DFT results

Calculations on NbTiGeSi3 (space group C2) with optB88-vdW yield a density of states within about 0.2 eV of the Fermi level of 0.271 states/eV per atom. When SeO2 (P42/mbc) is measured, the volume is 14.65 Å³/atom (173 K, diffraction). Calculations on SeO2 (space group Aea2) with SCAN+rVV10 yield a volume of 15.4 Å³ per atom. Calculations on SrAl2Ge2O8 (space group P-3) with rigid-ion Morse (force field) yield a volume of 14.4 Å³ per atom. With r2SCAN+D3(BJ), we obtain for Zr2Cu2GeSiP2 (space group P-4m2) a density of states within about 0.2 eV of the Fermi level of 0.134 states/eV per atom. Calculations on Zr2W3N5 (space group P-6m2) (on the lattice of Ti2W3N5) with r²SCAN yield a resistivity from phonons at 300 K (in the basal plane) of 25.47 μΩ cm, a resistivity from phonons at 300 K (along c) of 93.42 μΩ cm, an electron-phonon coupling constant λ of 0.386 and an electrons' mean free path at 300 K of 6.694 nm. Calculations on CN (space group Pnnm) with optB88-vdW yield a lowest optical phonon at the zone centre (negative if imaginary) of 302.1 cm⁻¹. Calculations on ZrZn2Ge (space group P4/mmm) with DFT-LDA yield a density of states within about 0.2 eV of the Fermi level of 0.293 states/eV per atom and a mean Fermi velocity of 7.756 10⁵ m/s. With GGA-PBEsol, we obtain for magnesium cyanamide (space group Pnma) (at 1.5 GPa) a lowest optical phonon at the zone centre (negative if imaginary) of 108.9 cm⁻¹, a mean lattice thermal conductivity at 300 K of 14.79 W/(m K) and a mean lattice thermal conductivity at 300 K with a single isotope of each element of 15.23 W/(m K).